DFT results

NaSrSbCl6 in P312 | PBEsol | mass per unit volume: 2.820 g/cm^3 | mean nearest-neighbour (NN) spacing: 2.704 angstrom | a-axis length: 7.076 angstrom | lattice parameter c: 6.044 angstrom | average nearest-neighbor distance at the 6-coordinate Sr site: 2.861 angstrom
columbium carbide in #71 | PET-OMat-S (machine-learned potential) | cell volume per atom: 11.4 Å3/atom [experiment: NbC (Fm-3m): volume = 11.16 Å³/atom (diffraction)]
Zn5OTe4 in I-4 | SevenNet-0 (machine-learned potential) | Hill-averaged shear modulus GH: 15.99 GPa | polycrystalline Young's modulus (Hill): 43.77 GPa | elastic constant C11: 73.14 GPa | elastic constant C12: 45.24 GPa | elastic constant C13: 49.16 GPa | elastic constant C33: 67.83 GPa
Ba2MgSb2 in #164 | PET-OMat-S (machine-learned potential) | cell volume per atom: 40.1 Å3/atom